{"compound": "B4PAsSb2", "space_group": "Pmm2, no. 25", "system": "at 12 GPa", "method": "PET-OMat-S (machine-learned potential)", "directionally averaged lattice thermal conductivity κL at 300 K [W/m-K]": 180.4, "κl,avg (300 K, no isotope scattering) [W/m-K]": 210.1}
{"compound": "MgAg2SiTe4", "space_group": "I-4, no. 82", "method": "r²SCAN", "remark": "doubtful: two programs disagree under PBEsol", "directionally averaged lattice thermal conductivity κL at 300 K [W/m-K]": 1.038, "c-axis lattice thermal conductivity at 300 K [W/m-K]": 1.047, "κl,avg (300 K, no isotope scattering) [W/m-K]": 1.047}
{"compound": "Al2O3", "space_group": "R3m", "method": "PET-MAD-S 1.6 (machine-learned potential)", "directionally averaged lattice thermal conductivity κL at 300 K [W/m-K]": 15.90, "in-plane (⊥ c) lattice thermal conductivity at 300 K [W/m-K]": 14.96, "c-axis lattice thermal conductivity at 300 K [W/m-K]": 17.78, "κl,avg (300 K, no isotope scattering) [W/m-K]": 15.91, "experiment": "Al2O3 (corundum, R-3c): thermal conductivity 0.3 W/(cm K) (in the basal plane, 298 K); Al2O3 (phase not stated): thermal conductivity 0.35 W/(cm K) (ceramic, 99.7 HF grade); Al2O3 (sapphire, R-3c): thermal conductivity 35 W/(m K) (single crystal, along c, 311 K, high vacuum apparatus)"}
{"compound": "In3GaP4", "space_group": "Amm2, no. 38", "method": "PET-MAD-S 1.6+D3(BJ) (machine-learned potential)", "directionally averaged lattice thermal conductivity κL at 300 K [W/m-K]": 39.91, "κl,avg (300 K, no isotope scattering) [W/m-K]": 40.44}
{"compound": "CuIn2AsS2", "space_group": "I-4m2, no. 119", "method": "PBEsol", "remark": "doubtful", "directionally averaged lattice thermal conductivity κL at 300 K [W/m-K]": 6.209, "c-axis lattice thermal conductivity at 300 K [W/m-K]": 4.303, "κl,avg (300 K, no isotope scattering) [W/m-K]": 6.224}
{"compound": "ScGa2N3", "space_group": "Cmc21, no. 36", "method": "PET-OMAD-S+D3(BJ) (machine-learned potential)", "directionally averaged lattice thermal conductivity κL at 300 K [W/m-K]": 58.57, "κl,avg (300 K, no isotope scattering) [W/m-K]": 61.80}
{"compound": "GeSiC2", "space_group": "P-4m2, no. 115", "system": "at 8 GPa", "method": "PET-OMAD-S (machine-learned potential)", "directionally averaged lattice thermal conductivity κL at 300 K [W/m-K]": 241.1, "in-plane (⊥ c) lattice thermal conductivity at 300 K [W/m-K]": 257.9, "c-axis lattice thermal conductivity at 300 K [W/m-K]": 207.7, "κl,avg (300 K, no isotope scattering) [W/m-K]": 422.7}
{"compound": "AlSiP", "space_group": "P3m1", "system": "-1.5% biaxial strain in the (0001) plane", "method": "PET-MAD-S 1.6+D3(BJ) (machine-learned potential)", "directionally averaged lattice thermal conductivity κL at 300 K [W/m-K]": 97.68, "in-plane (⊥ c) lattice thermal conductivity at 300 K [W/m-K]": 101.1, "c-axis lattice thermal conductivity at 300 K [W/m-K]": 90.75, "κl,avg (300 K, no isotope scattering) [W/m-K]": 99.15}
{"compound": "zinc-blende CdTe", "space_group": "F-43m", "method": "PET-OMAD-S (machine-learned potential)", "directionally averaged lattice thermal conductivity κL at 300 K [W/m-K]": 7.025, "κl,avg (300 K, no isotope scattering) [W/m-K]": 7.197, "experiment": "thermal conductivity 0.06 W/(cm K) (300 K)"}
{"compound": "β-cristobalite silicon(IV) oxide", "space_group": "I-42d, no. 122", "method": "r²SCAN", "remark": "doubtful: two programs disagree under PBEsol", "directionally averaged lattice thermal conductivity κL at 300 K [W/m-K]": 13.26, "in-plane (⊥ c) lattice thermal conductivity at 300 K [W/m-K]": 13.78, "c-axis lattice thermal conductivity at 300 K [W/m-K]": 12.21, "κl,avg (300 K, no isotope scattering) [W/m-K]": 13.28, "experiment": "SiO2 (P3121): thermal conductivity 10.4 W/(m K) (single crystal, along c, 300 K, TPRC recommended value from compiled measurements); SiO2 (amorphous, fused silica): thermal conductivity 1.4 W/(m K) (bulk); SiO2 (low quartz, P3121): thermal conductivity 6 W/(m K) (single crystal, in the basal plane, 298 K)"}
{"compound": "InGa2AlP4", "space_group": "Pmm2", "method": "PET-MAD-S 1.6 (machine-learned potential)", "directionally averaged lattice thermal conductivity κL at 300 K [W/m-K]": 31.35, "κl,avg (300 K, no isotope scattering) [W/m-K]": 32.02}
{"compound": "rock salt gallium mononitride", "system": "+2% uniaxial strain along [001]", "method": "PBEsol", "remark": "doubtful: two programs disagree under PBEsol", "directionally averaged lattice thermal conductivity κL at 300 K [W/m-K]": 7.174, "c-axis lattice thermal conductivity at 300 K [W/m-K]": 6.946, "κl,avg (300 K, no isotope scattering) [W/m-K]": 7.206, "experiment": "GaN (P63mc): thermal conductivity 2 W/(cm K), or 200 W/(m K) (single crystal, 1e+18 carriers per cm³, along c, 298 K, n-type, laser flash); unstrained GaN (wurtzite, P63mc): thermal conductivity 2.3 W/(cm K) (298 K)"}